Calculated properties

In4NPAs2 (Cm, monoclinic), +1.6% isotropic strain within the (001) plane
functional: GGA-PBEsol
lattice constant a: 15.24 Å
lattice constant b: 4.134 Å
lattice constant c: 6.982 Å
density: 5.614 g/cm³
mean distance to the nearest neighbour: 2.393 Å
shortest distance from As to its first shell of neighbours: 2.568 Å

GaP
functional: LDA
remark: without LO-TO splitting
highest zone-center phonon frequency: 364 cm⁻¹
experiment: highest zone-centre phonon = 364.8 cm⁻¹ (far-infrared ellipsometry)

Ba2ZrTiO6 (Fm-3m, cubic), +1.5% uniaxial strain parallel to [110]
functional: GGA-PBEsol
density: 6.225 g/cm³
mean distance to the nearest neighbour: 2.168 Å
shortest distance from Ti to its first shell of neighbours: 1.968 Å
longest distance from Ti to its first shell of neighbours: 1.989 Å
mean transverse strain: -0.362 %

cubic TiH2
functional: GGA-PBE
volume: 7 Å³ per atom
experiment: volume = 7.42 Å³/atom (diffraction)